First-principles data

* rutile-type silicon(IV) oxide: PET-OMAD-S (machine-learned potential) Hill-averaged shear modulus GH 203.4 GPa, Young's modulus E in the Hill approximation 491.7 GPa, elastic stiffness coefficient c11 401.3 GPa, elastic stiffness coefficient c12 190.9 GPa, elastic stiffness coefficient c13 179.9 GPa, elastic stiffness coefficient c33 687.0 GPa; vs experiment: shear modulus 220 GPa (stishovite (rutile structure), 298 K, isotropic average), Young's modulus 536.2 GPa (stishovite), C11 466 GPa (stishovite, Brillouin scattering), C12 207 GPa (stishovite, Brillouin scattering), C13 203 GPa (stishovite (rutile structure), 298 K), C33 762 GPa (single crystal, Brillouin scattering)
* Cu₂InGaSe₄ [I4̄, no. 82]: PET-OMAD-S+D3(BJ) (machine-learned potential) V/N 22.0 Å3/atom
* hafnium titanate [I4̄m2, no. 119], ε = +2% along [001], all other strain components zero: HSE06 calculated minimum direct energy gap 3.974 eV
* Pb₃ZrTi₂O₉ [Pmm2, no. 25], biaxial ε∥ = -1%, (001) plane: r2SCAN unit cell dimension a 3.940 Å, cell parameter along the b axis 11.71 Å, cell parameter along the c axis 4.419 Å, ρ 7.757 g/cc, avg. NN distance rNN 2.018 Å, minimum first-shell distance around Ti 1.758 Å
* CaCuFe₄O₈ [R3m, no. 160]: PET-OMat-S (machine-learned potential) V/N 11.7 Å3/atom
* MnNbSi₂ [P2₁, no. 4], under uniaxial strain of +0.8% in the [010] direction: PBEsol near-Fermi-level density of states (DOS, window half-width ≈ 0.2 eV) 0.676 states/eV per atom, spin polarization near the Fermi level 0.75 %, largest atomic spin magnetic moment 1.073 Bohr magnetons, elastic strain energy 0.784 meV/atom, σ_uniaxial (tensile > 0) 2.225 GPa
* Nb₂W₂As₃P₅ [Cm, no. 8], under uniaxial strain of +2% in the [010] direction: r2SCAN elastic strain energy 4.152 meV/atom, σ_uniaxial (tensile > 0) 3.793 GPa
* Te₃MoO₁₂ [Im3̄m, no. 229]: LDA V/N 13.3 Å3/atom
* SnNb3C2Ge2 [P3m1]: PBE (remark: doubtful) V/N 17.9 Å3/atom
* germanium(II) sulfide, 2D sheet, in the unit cell of GeSe: HSE06@PBE calculated minimum direct energy gap 2.153 eV
* In₂GaAl₃N₆ [Cm, no. 8], under uniaxial strain of +1.2% in the [100] direction: PBEsol unit cell dimension a 12.15 Å, cell parameter along the b axis 3.237 Å, cell parameter along the c axis 7.703 Å, ρ 5.262 g/cc, avg. NN distance rNN 1.943 Å, minimum first-shell distance around N 1.886 Å
* NbPt2S2Te4 [P3m1], +1% biaxial strain in the (0001) plane: PBE+D3(BJ) V/N 22.7 Å3/atom